Computed values

Q: What does LDA give for CoPtNi [Imm2]?
A: The net magnetization is 0.90 μ_B/atom.

Q: What does r2SCAN give for Ga3Pd2La [P6/mmm]?
A: The cell parameter a is 5.431 Å, the cell parameter along the c axis is 4.305 Å, the theoretical density is 8.469 g/cm³, the average nearest-neighbor distance ⟨dNN⟩ is 2.742 Å, the smallest first-neighbour distance of palladium is 2.663 Å and the first-shell Pd bond distance (max.) is 2.663 Å.
When it is measured, a = 5.444, c = 4.276 Å (diffraction).

Q: What does PBE give for AlRu2W [Fm-3m]?
A: The c11 is 270.1 GPa, the c12 is 252.5 GPa, the c44 is 117.3 GPa and the ν (Hill average) is 0.414.

Task: estimate the PET-OMat-S (machine-learned potential) result for GeNiSi [F-43m].
Answer: polycrystalline longitudinal sound velocity 5.305 km s⁻¹, shear sound speed (polycrystalline) 2.220 km s⁻¹ and θD^el 306.5 K

Task: estimate the GFN1-xTB (tight binding) result for AlB7N8 [Imm2] (at 1.5 GPa).
Answer: computed lowest direct band-gap energy E_dir 1.016 eV

Task: estimate the PBE result for Sn3Ag [Pm-3m] (strained +1.5% in shear between [001] and [110]).
Answer: mean Fermi speed 8.200 10⁵ m/s and shearing stress (τ) 0.237 GPa

Task: estimate the rigid-ion Morse (force field) result for ordered Ba0.5Sr0.5ZrO3 [Pmm2] (remark: doubtful).
Answer: lowest zone-centre optic mode frequency (negative when imaginary) 75.73 cm-1

Q: What does PBE give for Co4Mn3WP4 [Pm]?
A: The computed electronic band gap is 0.00 eV.

Task: estimate the SCAN result for Al2O3 [R3m].
Answer: computed electronic band gap 5.07 eV
In the lab, Al2O3 (sapphire, R-3c) shows a band gap of 9.25 eV.

Task: estimate the rev-vdW-DF2 result for laurionite (HPbOCl) (strained +6.75% in shear between [001] and [010]).
Answer: harmonic average of the effective mass of holes over crystal directions 1.496 m_0, strain energy 1.669 meV atom⁻¹ and shearing stress (τ) 0.506 GPa

Task: estimate the PBE result for SnInLa4Ge4 [P4/m].
Answer: c44 40.67 GPa

Task: estimate the PBEsol result for NaCl-type LiI.
Answer: compression modulus 23 GPa
In the lab, it shows a bulk modulus of 17.08 GPa (rock salt, single crystal, 295 K, isothermal, converted from adiabatic, ultrasonic pulse).

Task: estimate the SevenNet-l3i5+D3(BJ) (machine-learned potential) result for B2NP [P-6m2] (remark: doubtful: it relaxed to a cell whose proportions differ from the given one's by over 8%).
Answer: compression modulus 91 GPa

Q: What does GFN1-xTB (tight binding) give for Al3P2As [I-4m2]?
A: The average volume per atom is 21.5 Å^3/atom.

Task: estimate the PET-OMat-S (machine-learned potential) result for Al3Ni3Zr2Y [Imm2].
Answer: average volume per atom 16.7 Å^3/atom

Task: estimate the PET-OMAD-S+D3(BJ) (machine-learned potential) result for a 2D sheet of InS.
Answer: mean 2D Young's modulus 53.34 N/m